First-principles data

| Crystal | Symmetry | System | Method | Remark | Result | experiment |
|---|---|---|---|---|---|---|
| GeBi2Sb2S7 | P3m1 | - | r2SCAN+rVV10 | - | E_f -0.4 eV/atom | - |
| W2Se3Te | P-6m2 | - | rev-vdW-DF2 | - | average volume per atom 22 A^3/atom | - |
| MnRh5Au2 | I4/mmm | - | MACE-MPA-0 (machine-learned potential) | not the ground state; without LO-TO splitting | maximum zone-center phonon frequency (no LO-TO splitting) 202 cm^-1 | - |
| SrRu2GeAs | Fmm2 | Fmm2 order | DFT-LDA | doubtful: it includes the strain energy of another functional's geometry | E_f -0.6 eV/atom | - |
| Ga2Al2BP5 | R3m | - | PET-OMAD-S (machine-learned potential) | - | G_Hill 48.21 GPa; Young's modulus (Voigt–Reuss–Hill average) 122.6 GPa; C11 153.8 GPa; C12 57.32 GPa; C13 47.68 GPa; C33 191.9 GPa | - |
| Sc3Cu2Hg | P4/mmm | - | r2SCAN+SOC | - | computed energy gap 0.0 eV | - |
| NaO2Cl | C2/c | - | DFT (PBEsol) | - | a-axis lattice constant 6.521 Å; unit cell dimension b 6.427 Å; unit cell dimension c 6.435 Å; density ρ 2.515 g/cm^3; mean nearest-neighbor separation 1.782 Å; cell angle beta (conventional cell) 117.7 ° | b = 6.442 Å (diffraction, on the paper's own axes), density 2.468 g/cm³ |
| L21 Co2FeAl | - | - | r2SCAN+SOC | - | density of states N(E) averaged over approximately EF ± 0.2 eV 0.258 states/eV per atom; maximum local spin moment 2.898 μ_B; maximum absolute local orbital moment 0.039 μ_B | CoFe0.5Al0.5 (Pm-3m): ordered moment 2.68 μB (film, 10 nm, for Fe, 300 K, XMCD sum rules) |
| Al5Ga3P4As4 | P1 | - | mBEEF | - | density of states N(E) averaged over approximately EF ± 0.4 eV 0.280 states/eV per atom | - |
| Ni5Mn2Sb | I4/mmm | - | r2SCAN meta-GGA | - | incompressibility 168 GPa | - |
| GeZnSi2O6 | P3m1 | - | r2SCAN meta-GGA | - | density ρ 4.719 g/cm^3; mean nearest-neighbor separation 1.812 Å; a-axis lattice constant 3.134 Å; unit cell dimension c 12.00 Å; ⟨dNN⟩ (Ge site, 6-fold coordination) 2.304 Å | - |
| Ta4PdCu | P4/mmm | - | LAK | - | average volume per atom 17 A^3/atom | - |